| crystal | space group | theory | result | expt. |
|---|---|---|---|---|
| NaMg2InTe4 | I-42m | r2SCAN+rVV10 | rigidity modulus 9 GPa; E-modulus 24 GPa | - |
| monoclinic Hf18FeBe17Cs2Te18 | C2, #5 | r2SCAN+rVV10 | formation energy from the elements -0.6 eV per atom | - |
| tetragonal Ag2KSbS4 | I-42m, #121 | DFT (r2SCAN) | cell volume per atom 25 Å³/atom | volume 25.01 Å³/atom (diffraction) |
| Y2Te3O12 | Pbcn | hybrid DFT (HSE06) | calculated direct band gap 5.04 eV; calculated band gap with SOC 5.04 eV; ρ 3.52 g/cm³; energy above the lowest-energy combination of other phases 90 meV atom⁻¹ | - |